Computed values

Q: What does WC give for Li<sub>2</sub>O (lithium oxide) (space group P4<sub>2</sub>/mnm, No. 136) ((001) plane strained biaxially by +3%)?
A: The volume is 9.9 Å³ per atom.
When unstrained Li2O (Fm-3m) is measured, the volume is 8.18 Å³/atom (diffraction).

Task: estimate the SG4 result for BaGaSi (space group P-6m2, No. 187).
Answer: volume 25.7 Å³ per atom

Q: What does MS-PBEl give for IrPt<sub>4</sub> (space group I4/m, No. 87) (uniaxially strained by +2% along [110])?
A: The volume is 14.8 Å³ per atom.

Q: What does MACE-MPA-0 (machine-learned potential) give for LiRuO<sub>3</sub> (space group P2<sub>1</sub>/m, No. 11) (remark: doubtful: it relaxed to a cell whose proportions differ from the given one's by over 8%)?
A: The volume is 12.6 Å³ per atom.

Task: estimate the HSE06 result for Pd<sub>7</sub>Zn (space group I4/mmm, No. 139).
Answer: volume 14.7 Å³ per atom

Q: What does MACE-MPA-0 (machine-learned potential) give for Cu3Au-type Ni<sub>3</sub>In (uniaxially strained by +1.2% along [001])?
A: The volume is 13.1 Å³ per atom.

Q: What does PET-OMat-S (machine-learned potential) give for Ba<sub>3</sub>SrGe<sub>2</sub>S<sub>8</sub> (space group Pm, No. 6)?
A: The volume is 28.2 Å³ per atom.

Q: What does r2SCAN give for Rh<sub>3</sub>Zn<sub>5</sub> (space group Cmmm, No. 65)?
A: The volume is 13.4 Å³ per atom.

Q: What does r2SCAN give for V<sub>2</sub>GeSi<sub>3</sub> (space group Amm2, No. 38)?
A: The volume is 13.0 Å³ per atom.

Q: What does HISS give for SrPdIn (space group C2/m, No. 12)?
A: The volume is 26.0 Å³ per atom.

Task: estimate the optB88-vdW result for Ga2PN (space group P4/mmm).
Answer: volume 13.9 Å³ per atom

Task: estimate the vdW-DF-cx result for HfZrTiSe<sub>6</sub> (space group P312, No. 149).
Answer: volume 23.3 Å³ per atom

Q: What does HSE06 give for CaCoCu2O4 (space group P4/mmm) (remark: doubtful)?
A: The volume is 12.5 Å³ per atom.

Q: What does SOGGA11 give for AuAlF<sub>6</sub> (space group R-3, No. 148)?
A: The volume is 14.7 Å³ per atom.

Q: What does N12 give for Zn<sub>2</sub>Al (space group C2/m, No. 12)?
A: The volume is 15.4 Å³ per atom.

Task: estimate the PBEsol result for BSiPN<sub>4</sub> (space group R3, No. 146).
Answer: volume 11.8 Å³ per atom